First-principles data

NaRh2O4H (space group P2_1/m, No. 11)
functional: HSE06
computed band gap: 3.16 eV

VMnRb2Cl6 (space group Fm-3m, No. 225)
functional: r2SCAN+U
computed band gap: 2.45 eV

TiNaCl4 (space group Fmmm, No. 69)
functional: r²SCAN
computed band gap: 1.02 eV

BaSe2 (space group C2/c, No. 15)
functional: HSE06
computed band gap: 1.67 eV

OsNi2Re2 (space group Ama2, No. 40)
functional: r²SCAN
computed band gap: 0.00 eV

CdCa2TeO6 (space group P2_1/c, No. 14)
functional: HSE06
computed band gap: 3.77 eV
expt.: band gap 3.9 eV (powder, diffuse reflectance)

Ti2MnCl6 (space group P-31m, No. 162)
functional: r2SCANh
computed band gap: 1.93 eV

PtMgO3 (space group R-3, No. 148)
functional: DD-r2SCANH with spin-orbit coupling
computed band gap: 4.27 eV

beta-ZrNCl, start: r²SCAN
functional: GW (G0W0@r2SCAN)
computed band gap: 2.92 eV
expt.: band gap 2.5 eV

alpha-quartz BeF2 (space group P3_121, No. 152)
functional: r2SCAN+U
computed band gap: 9.43 eV

cubic K2SiF6 (space group Fm-3m, No. 225)
functional: an optimally tuned hybrid
computed band gap: 13.70 eV
expt.: optical gap 9.6 eV (powder, 7.3 K, exciton peak in synchrotron VUV luminescence excitation spectrum)

Ba11Sb4Se5 (space group C2/m, No. 12)
functional: HSE06
computed band gap: 0.70 eV

Sb2Si2O7 (space group Imm2, No. 44)
functional: HSE06
computed band gap: 5.53 eV

rock-salt GeSe
functional: HSE06
computed band gap: 0.15 eV
expt.: GeSe (orthorhombic, Pnma): band gap 1.16 eV

CoMn2O4 (space group I41/a)
functional: r2SCAN+U
computed band gap: 0.61 eV

Na3As (space group P63/mmc)
functional: HSE06
computed band gap: 0.78 eV

CuPbK2Cl6 (space group P2_1/c, No. 14)
functional: HSE06
computed band gap: 1.61 eV

rock-salt BaTe (space group Fm-3m)
functional: HSE06
computed band gap: 2.30 eV

CaSeO3 (space group P21/c)
functional: HSE06
computed band gap: 5.82 eV

Pd4GdSr2As4 (space group Pmmm, No. 47)
functional: r²SCAN
computed band gap: 0.00 eV

Ni2Ba2O5 (space group P3m1, No. 156)
functional: r2SCAN+U
computed band gap: 0.81 eV

K2SnBr6 (space group P21/c)
functional: HSE06
computed band gap: 2.82 eV

CdTe (space group P4/nmm, No. 129)
functional: PBE
computed band gap: 0.93 eV
expt.: CdTe (phase not stated): band gap 1.44 eV (298 K, one of two polymorphs)

YOs2Ir3 (space group P6/mmm)
functional: r²SCAN
computed band gap: 0.00 eV